Volume: theory against experiment

CsAs4F13 (I-4): calculated: r²SCAN 16.95 Å³/atom; PBE+D3(BJ) 17.13 Å³/atom; PBE 19.03 Å³/atom; SevenNet-0 (machine-learned potential) 18.18 Å³/atom | experiment: 17.10 Å³/atom (200 K, diffraction)
C4H8N3O4P (P1): calculated: HSE06+D3 9.447 Å³/atom; r2SCAN+D3(BJ) 9.256 Å³/atom; SevenNet-0+D3(BJ) (machine-learned potential) 9.608 Å³/atom; MACE-MPA-0+D3(BJ) (machine-learned potential) 9.968 Å³/atom; r2SCAN+D4 9.33 Å³/atom | experiment: 9.61 Å³/atom (293 K, diffraction)
RbLuS2 (R-3m): calculated: r²SCAN 26.13 Å³/atom; revPBE+D3(BJ) 25.47 Å³/atom; PBEsol 25.32 Å³/atom; PBE 26.58 Å³/atom; LDA 24.31 Å³/atom | experiment: 26.25 Å³/atom (293 K, diffraction)
B2 ScPd: calculated: r2SCANh 17.82 Å³/atom; PBEsol 17.43 Å³/atom; PBE 18.21 Å³/atom; r²SCAN 17.87 Å³/atom; HSE06 17.9 Å³/atom | experiment: 17.69 Å³/atom (diffraction)
C6H13Cl2Fe2NO11 (Cc): calculated: r2SCAN+U+rVV10 11.14 Å³/atom | experiment: 11.45 Å³/atom (100 K, diffraction)
C10H7NS (P-1): calculated: r2SCAN+rVV10 10.74 Å³/atom | experiment: 11.19 Å³/atom (100 K, diffraction)
ferberite (FeWO4): calculated: r²SCAN 10.99 Å³/atom; PBE 11.23 Å³/atom; PBE0 11.26 Å³/atom; HSE06 11.18 Å³/atom; LDA 10.32 Å³/atom | experiment: 11.13 Å³/atom (diffraction); 11.66 Å³/atom (diffraction); 11.26 Å³/atom (diffraction); 11.25 Å³/atom (diffraction)
EuPo (Fm-3m): calculated: HSE06 38.52 Å³/atom; PBEsol 35.02 Å³/atom; HSE12 39.22 Å³/atom; r²SCAN 37.69 Å³/atom; r2SCAN+rVV10 37.09 Å³/atom | experiment: 37.93 Å³/atom (diffraction)
K2Pt(CN)4 (Pccn): calculated: HSE06 21.07 Å³/atom; r2SCAN+rVV10 18.75 Å³/atom; r²SCAN 19.82 Å³/atom | experiment: 19.88 Å³/atom (diffraction)
La3Ni2O7 (Cmcm): calculated: r²SCAN 12.56 Å³/atom; PBE+U 12.95 Å³/atom; r2SCAN+U 12.67 Å³/atom; HSE06 12.58 Å³/atom | experiment: 12.56 Å³/atom (diffraction)
KErP4O12 (P21): calculated: r²SCAN 12.94 Å³/atom | experiment: 13.68 Å³/atom (diffraction)
rock-salt ScSe: calculated: HSE06 20.08 Å³/atom; PBE 20.58 Å³/atom; r²SCAN 20.35 Å³/atom; PBEsol 19.63 Å³/atom; LDA 19.07 Å³/atom | experiment: 20.09 Å³/atom (diffraction)
KLu3F10 (P63mc): calculated: r²SCAN 13.03 Å³/atom | experiment: 13.16 Å³/atom (293 K, diffraction)
CaBe2N2 (I4/mcm): calculated: r²SCAN 10.48 Å³/atom; PBE 10.68 Å³/atom; PBEsol 10.31 Å³/atom; HSE06 10.46 Å³/atom; r2SCANh 10.43 Å³/atom | experiment: 10.64 Å³/atom (diffraction)
C6H6Cl2N2OPd (P21/c): calculated: r2SCAN+rVV10 11.79 Å³/atom | experiment: 12.25 Å³/atom (200 K, diffraction)
NH4FeMo2O8 (Pnma): calculated: r2SCAN+U 11.49 Å³/atom | experiment: 11.49 Å³/atom (293 K, diffraction)